Computed values

Calculations on a neutral ruthenium-site vacancy (VRu) in RuPtNi₂Al₄ intermetallic (P4mm) (32-atom cell, from the pure elements) with MS0 (remark: doubtful: it includes the strain energy of another functional's geometry) yield a formation energy of 2.32 eV.
With BEEF-vdW, we obtain for a neutral sulfur-site vacancy (VS) (site 4 of 4) in Cd₄ZnS₄Te (Imm2) (30-atom cell) a theoretical widest gap near the Fermi level of 0.510 eV and a theoretical gap between filled and empty levels of 0.510 eV.
Calculations on a neutral calcium-site vacancy (VCa) in CaPdPtGe₂ (calcium palladium platinum germanide) (I4̄m2) (25-atom cell, from the pure elements) with r²SCAN yield a formation energy of 3.39 eV.
With r²SCAN, we obtain for a Li₂Ba₂SbBi(112̄0) slab (P6̄m2) (9.8 Å film) a surface energy of 0.65 J/m2.
With LDA, we obtain for a two-dimensional crystal of Cu₂MoCl₆ (copper molybdenum chloride) (R3̄) (1 layer) a work function of 5.93 eV.
With GGA-PBEsol, we obtain for the (100) surface plane of Nb₄CrN₅ (niobium chromium nitride) (I4/m) (13.7 Å film) a surface energy of 1.64 J/m2.
With r²SCAN, we obtain for Nb substituting for Mo (site 2 of 2) in VMo2TaS8 (Pmm2) (1 in 4) a density of states within about 0.4 eV of the Fermi level of 0.504 states/eV per atom.
With r²SCAN, we obtain for HfV₈Mo₃ intermetallic (P3m1) a density of states within about 0.4 eV of the Fermi level of 0.743 states/eV per atom.
With r²SCAN, we obtain for an ordered Cd₀.₄Zn₀.₆Se(100) slab (I4̄m2) (8.2 Å film) an ionization potential of 5.90 eV.
Calculations on TiRh3In2 (Cmmm) with r²SCAN yield a reflectance at 589 nm of 49.53 %, a refractive index at 589 nm of 4.112, an extinction coefficient at 589 nm of 2.541, a refractive index at 193 nm of 1.571 and an extinction coefficient at 193 nm of 2.122.
With GGA-PBEsol, we obtain for the (100) surface of LaRhSb2 (P4/nmm) (13.1 Å film) a work function of 3.69 eV.
With r²SCAN, we obtain for a sheet of NbTe2 (P-6m2) (2 layers) a work function of 5.23 eV.
With PBEsol+D3, we obtain for Al substituting for Se (site 2 of 2) in gamma-GaSe (R3m) (1 in 14) a theoretical widest gap near the Fermi level of 0.545 eV and a theoretical gap between filled and empty levels of 0.000 eV. Experiment gives undoped GaSe (R3m) a band gap of 2.0 eV.
Calculations on the (100) surface plane of Zr₂AuC (zirconium gold carbide) (Cmcm) (6.5 Å film) with r²SCAN yield a density of states within about 0.2 eV of the Fermi level of 0.628 states/eV per atom.
With GGA-PBEsol, we obtain for the (100) surface plane of BeAg₂SnS₄ (beryllium silver tin sulfide) (I4̄2m) (10.5 Å film) a surface energy of 0.68 J/m2.
Calculations on Cs₂NbBr₂I₄ (C2/m) with PBEsol+DMFT yield a largest lasting moment of a d shell in the paramagnet of 0.983 μB and a largest instantaneous moment of a d shell of 1.727 μB.
With r²SCAN, we obtain for a neutral oxygen-site vacancy (VO) (site 1 of 2) in Rb₂Zn₃O₄ (rubidium zinc oxide) (C2/c) (36-atom cell, from the pure elements) a formation energy of 4.34 eV.
Calculations on osmium replacing iron (OsFe) in TiNbFe₄ intermetallic (F4̄3m) (1 in 16) with PBEsol+DMFT yield a largest lasting moment of a d shell in the paramagnet of 0.857 μB and a largest instantaneous moment of a d shell of 2.016 μB.
Calculations on bismuth replacing selenium (BiSe) (site 3 of 3) in NbMoSe₃Te (P3̄m1) (1 in 18) with HSE (remark: doubtful: it includes the strain energy of another functional's geometry) yield a substitution energy of 2.13 eV.
With GGA-PBEsol, we obtain for the (010) surface plane of Sr₃Ir₂Ga₄ intermetallic (C2/m) (4.5 Å film) a density of states within about 0.2 eV of the Fermi level of 0.514 states/eV per atom.
Calculations on a neutral magnesium-site vacancy (VMg) (5-fold site) in CaMg₄Rh intermetallic (Pmma) (24-atom cell) with r²SCAN (remark: doubtful: the result may have an error that comes from the set-up or the analysis) yield a mean outward shift of the defect site's first shell of neighbours of 0.093 Å.
With LDA, we obtain for Ba₂Sr₂P₂O (I4/mmm) an elastic Debye temperature of 288.1 K.
With MACE-MPA-0 (machine-learned potential), we obtain for the (112̄0) surface plane of Ir₂Co₅ intermetallic (R3̄m) (6.5 Å film) a surface energy of 2.42 J/m2.
With PBEsol+DMFT, we obtain for NbFe2 (Fd-3m) a largest lasting moment of a d shell in the paramagnet of 0.582 μB and a largest instantaneous moment of a d shell of 1.891 μB.